Computed values

In the lab, Li2MnO3 (C2/m) shows a volume of 8.24 Å³/atom (diffraction). r2SCAN+U predicts that layered Li$_2$MnO$_3$ has a V/N of 8.2 A^3/atom.

When GeS2 (I-42d) is measured, the volume is 22.88 Å³/atom (diffraction). vdW-DF-cx gives GeS2 (space group P-3c1) a V/N of 20.7 A^3/atom.

r²SCAN gives NbO(AsO$_4$) (space group Pnma) a ρ$_{calc}$ of 4.14 g/cm3 and an atomisation energy per atom of 5.46 eV per atom.

r²SCAN gives HfGaAlGe(001) surface (space group I$\bar{4}$m2) a specific surface energy of 0.93 J/m^2.

r²SCAN predicts that BaTa$_{12}$S$_8$ (space group C2) has a V/N of 20.5 A^3/atom.

HSE predicts that Y$_2$Be$_2$SiO$_7$ (space group P$\bar{4}$2$_1$m) has a calculated minimum direct band gap of 7.01 eV.

r²SCAN gives the (102) surface of Ni4Ge3Si (space group P21/m) (no spin) a work function Φ of 4.98 eV.

OFR2 predicts that Hf$_2$Ti$_2$RuIr$_3$ (space group Amm2) has an enthalpy of formation of -0.88 eV per atom.

r2SCANh predicts that Zn2NiFe3O8 (space group C2/m) has a calculated energy gap of 1.32 eV.

r²SCAN gives CaTh$_4$Ge$_5$ (space group I4/m) an enthalpy of formation of -0.75 eV per atom.

r²SCAN predicts that Pr$_3$Ru$_2$Cu (space group Pnma) (NM calculation) has an enthalpy of formation of -0.12 eV per atom.

r2SCAN+U+rVV10 predicts that GeMoO$_5$ (space group P2/c) has a calculated energy gap of 2.82 eV.